{"formula": "CoNiAl", "sg": "I4mm", "xc": "DFT (PBEsol)", "lowest zone-center optical phonon frequency (negative if imaginary) [cm^-1]": 205.7}
{"formula": "half-Heusler TiNiGe", "sg": "F-43m", "case": "+2.4% uniaxial strain along [111], other dimensions held", "xc": "DFT (LDA)", "computed minimum direct band gap [eV]": 1.237}
{"formula": "ordered Mg0.4Cd0.6S", "sg": "I-4m2", "case": "constrained to the Mg2Cd3Se5 lattice", "xc": "hybrid DFT (HSE06)", "computed E_g [eV]": 2.4}
{"formula": "Mg3HfTi2Ag6", "sg": "Cmmm", "case": "uniaxially strained by +2% along [100], zero transverse strain", "xc": "HISS", "total magnetic moment per atom [μ_B/atom]": 0.3}
{"formula": "RbMnSb", "sg": "P4/nmm", "case": "constrained to the RbMnBi lattice", "xc": "DFT (LDA)", "DOS near E_F (about ±0.2 eV) [states/eV per atom]": 0.686, "spin polarization near the Fermi level [%]": -31.16, "highest spin magnetic moment among all atomic sites [μ_B]": 4.349, "measured": "unstrained RbMnSb (P4/nmm): ordered moment = 4.22 μB (powder, for Mn, 9.9 K, neutron diffraction)"}
{"formula": "CrBi4Te7", "sg": "C2/m", "case": "-1.6% isotropic strain within the (010) plane", "xc": "DFT (PBEsol)", "DOS near E_F (about ±0.4 eV) [states/eV per atom]": 0.279, "spin polarization near the Fermi level [%]": 47.19, "highest spin magnetic moment among all atomic sites [μ_B]": 3.481, "strain energy [meV atom⁻¹]": 3.120, "mean in-plane stress σ_∥ (positive = tensile) [GPa]": -0.976}
{"formula": "RbCo2Se2", "sg": "I4/mmm", "xc": "DFT (LDA)", "total magnetic moment per atom [μ_B/atom]": 0.3}
{"formula": "β-Zn2V2O7", "sg": "C2/m", "case": "+1.8% shear strain between [010] and [100]", "xc": "MGGAC", "computed E_g [eV]": 2.9}